When rhombohedral Se (R-3) is calculated with HSE06+D3, the volume is 29.6 Å³/atom. Experiment gives Se (R-3) a volume of 27.51 Å³/atom (diffraction).

When SrInF6 (Fm-3m) (in the CaInF6 lattice) is calculated with PET-MAD-S 1.6 (machine-learned potential) (remark: without LO-TO splitting), the highest zone-center phonon frequency is 600 cm-1.

When wurtzite InP (-0.75% axial strain in the [1-100] direction) is calculated with GFN1-xTB (tight binding) (remark: without LO-TO splitting), the highest zone-center phonon frequency is 338 cm-1. Measurements on InP (F-43m) find a highest zone-centre phonon of 304 cm⁻¹ (at room temperature, by Raman scattering, on a single crystal).

We ran PBEsol+D3(BJ)-ATM on MgB2GeN4 (I-42m) (at p = 16 GPa) and found that its static dielectric constant is 10.0.

When Rb2CaCl2I2 (I4/mmm) (at p = 4.5 GPa) is calculated with DFT-LDA, the volume is 30.2 Å³/atom.

When Sc2SnTe4 (Cmmm) is calculated with r²SCAN, the density is 5.688 g/cm³, the mean distance to the nearest neighbour is 2.960 Å, the lattice constant a is 8.460 Å, the lattice constant b is 11.68 Å, the lattice constant c is 4.248 Å and the mean distance from the Sn site to its 6 nearest neighbours is 3.055 Å.

We ran r2SCAN+D3(BJ) on CaCu2SiS4 (I-42m) (+1.6% axial strain in the [100] direction) and found that its volume is 19.1 Å³/atom.

When HfSeTe (P-3m1) is calculated with MGGAC, the density of states within about 0.2 eV of the Fermi level is 0.193 states/eV per atom.

We ran r²SCAN on TiZnSb (P4/nmm) and found that its resistivity times mean free path, ρλ (along c) is 14.63 10⁻¹⁶ Ω m².

We ran r2SCAN+D4 on BiAlF6 (R-3) (at p = 4 GPa) and found that its calculated smallest direct gap is 6.097 eV.

We ran r²SCAN on CsNbO3 (R3m) and found that its mean electron effective mass is 1.61 m_e.

We ran r²SCAN on Rb2HgGeSe4 (I-42m) (-0.5% biaxial strain in the (100) plane) and found that its lowest optical phonon at the zone centre (negative if imaginary) is 33.84 cm⁻¹, its mean electronic relative permittivity is 5.277 and its long-wavelength refractive index (mean over directions) is 2.297.